Computed values

Compound  Symmetry  Functional  Atomic volume [Å³/atom]  experimental value
ordered Hf₀.₅Ti₀.₅MnCu₄Ga₂  I4/mmm, No. 139  PBEsol  13  -
silver indium telluride  Pmn2₁, No. 31  SevenNet-0 (machine-learned potential)  36  AgInTe2 (I-42d): volume = 33.02 Å³/atom (diffraction)
BeAg₂SiTe₄  I4̄, No. 82  r2SCAN  28  -
La₃YSb₄  Cmmm, No. 65  PBEsol  32  -
lanthanum(III) telluride  Fddd, No. 70  PBEsol  40  -
SnGe₄Si  I4̄m2, No. 119  PBEsol  24  -
BaPbZr₂O₆  Imm2, No. 44  LDA  14  -
HfSn₂S₄Se₂  C2/m, No. 12  r²SCAN+D3(BJ)  24  -